Simulation summary

NiZrF6 [Fm-3m] was studied in PBE+U, where its bulk modulus equals 79 GPa.
AuCuSn2 [Imm2] was studied in SevenNet-0 (machine-learned potential), where its bulk modulus equals 73 GPa.
Sc5AlN6 [C2/m] was studied in PET-MAD-S 1.6+D3(BJ) (machine-learned potential), where its bulk modulus equals 212 GPa.
Cu [Fm-3m] was studied in CHGNet 0.3.0 (machine-learned potential), where its bulk modulus equals 171 GPa. When it is measured, the bulk modulus is 140 GPa (fcc).
Within PET-MAD-S 1.6+D3(BJ) (machine-learned potential), LiInF4 [R-3m] is found to have a bulk modulus of 73 GPa.
Ba3HfTi2O9 [Cmm2] was studied in SevenNet-0+D3(BJ) (machine-learned potential), where its bulk modulus equals 137 GPa.
Within EAM (force field), CoCu2Al2 [R3m] is found to have a bulk modulus of 85 GPa.
Within PET-OMAD-S (machine-learned potential), TiSnS4 [Imma] is found to have a bulk modulus of 42 GPa.
Within PBEsol, Al is found to have a bulk modulus of 83 GPa. Measurements on Al (Fm-3m) find a bulk modulus of 70 GPa (approximate).
Sc6InN7 [R-3m] was studied in PET-MAD-S 1.6 (machine-learned potential), where its bulk modulus equals 198 GPa.
Within SevenNet-l3i5+D3(BJ) (machine-learned potential), LiNa2SbI6 [P4/m] is found to have a bulk modulus of 19 GPa.
Ga4Al3P7 [R3m] was studied in GFN1-xTB (tight binding), where its bulk modulus equals 69 GPa.
Cr2HfTiN4 [P2/m] was studied in PET-OMat-S (machine-learned potential), where its bulk modulus equals 250 GPa.
ordered In0.75Ga0.25Sb [P-43m] was studied in PBE, where its bulk modulus equals 39 GPa.
ordered InP0.5Sb0.5 [R3m] was studied in PET-MAD-S 1.6 (machine-learned potential), where its bulk modulus equals 52 GPa.
Nb4VN5 [P-6m2] was studied in PET-OMat-S (machine-learned potential), where its bulk modulus equals 315 GPa.
Within MACE-MPA-0 (machine-learned potential), Ca2MgPbGe2 [I-4] is found to have a bulk modulus of 37 GPa.
Ta5O12 [C2] was studied in CHGNet 0.3.0 (machine-learned potential) (remark: doubtful: it relaxed to a cell whose proportions differ from the given one's by over 8%), where its bulk modulus equals 35 GPa.
Within PET-OMAD-S (machine-learned potential), In2GaSbAs2 [P3m1] is found to have a bulk modulus of 50 GPa.
Ta6BSi2 [P-62m] was studied in PET-OMat-S (machine-learned potential), where its bulk modulus equals 210 GPa.
TaPO [P2_1/c] was studied in MACE-MPA-0 (machine-learned potential), where its bulk modulus equals 115 GPa.
InGaNAs [R3m] was studied in PBEsol, where its bulk modulus equals 91 GPa.
Within PET-MAD-S 1.6 (machine-learned potential), Ge-III is found to have a bulk modulus of 56 GPa. In the lab, it shows a bulk modulus of 76 GPa (Ge-III, st12, pressure derivative fixed at 5, compression).
SnSe [P4_2/mmc] was studied in r2SCAN, where its bulk modulus equals 35 GPa. When SnSe (GeS-type orthorhombic (Phase I), Pnma) is measured, the bulk modulus is 39.8 GPa (powder, 300 K, EOS fit to synchrotron XRD P-V data).